How well do first-principles methods describe C15Bi2O15W3 (P-1)?

### Volume
| source | value | notes |
|---|---|---|
| lab | 17.61 Å³/atom | diffraction |
| rVV10 | 17.1 Å³/atom | calculated |
| r2SCAN+rVV10 | 16.66 Å³/atom | calculated |
| r2SCAN+rVV10+SOC | 16.7 Å³/atom | calculated |
| vdW-DF3-opt2 | 16.72 Å³/atom | calculated |
| LDA | 14.98 Å³/atom | calculated |